Calculated properties

Sn₂MoZrS₄Se₄ (P3m1) was studied in DFT-HSE06, where its theoretical band gap equals 0.00 eV.
PdN₆H₁₂O₄ (C2/m) was studied in r2SCAN+rVV10 (remark: doubtful: the cells may be in different spin or electronic states, so their differences needn't come from the stated change), where its theoretical band gap equals 0.17 eV.
Al₂YLaO₆ (R32) (-2.4% uniaxial strain along [0001]) was studied in DFT (LDA), where its theoretical band gap equals 4.37 eV.
Within DFT-PBEsol, TlSbTe₂ (R-3m) is found to have a theoretical band gap of 0.00 eV.
ZrTiO4 (P21212) (-1% biaxial strain in the (010) plane) was studied in DFT-PBE, where its theoretical band gap equals 2.66 eV. Experimentally, unstrained ZrTiO4 (alloy, Pbcn) has a band gap of 3.65 eV (diffuse reflectance at room temperature).
Within GFN1-xTB (tight binding), C (Fd-3m) (at 3 GPa) is found to have a theoretical band gap of 6.06 eV. Measurements on C (diamond, Fd-3m) at ambient pressure find a band gap of 5.47 eV.
Within optB88-vdW, Zn2InAl3O8 (Cm) (-1.5% biaxial strain in the (010) plane) is found to have a theoretical band gap of 2.36 eV.
Within DFT-r2SCAN, cubic K₃Sb (at 2 GPa) is found to have a theoretical band gap of 1.79 eV. As measured, K3Sb (cubic, Fm-3m) has a band gap of 1.4 eV (p-type photocathode).
Within HSEsol, BiLi₂SbO₄ (Pmma) is found to have a theoretical band gap of 1.05 eV.
Within B3LYP, W₂ScCuO₈ (C2/c) is found to have a theoretical band gap of 2.10 eV.
WNiO₄ (P2/c) (-1.2% uniaxial strain along [001]) was studied in DFT-PBEsol, where its theoretical band gap equals 0.35 eV. When unstrained WNiO4 (wolframite, P2/c) is measured, the band gap is 2.97 eV.
Within HSE06@PBE, ZrGeTe₄ (Cmc2₁) (+0.75% shear strain between [100] and [001]) is found to have a theoretical band gap of 0.71 eV. When ZrGeTe4 (Cmc21) is measured, the optical gap is 0.5 eV (roughly, an indirect gap, at room temperature, from a Tauc plot, on bulk flakes).